Calculated properties

- rhombohedral cadmium cyanamide (CdCN2) (R-3m): DFT (LDA) volume 12 Å³/atom [experimental value: volume 13.10 Å³/atom (diffraction)]
- InGa2N3 (Imm2), -1% biaxial strain in the (100) plane: DFT-PBEsol volume 12 Å³/atom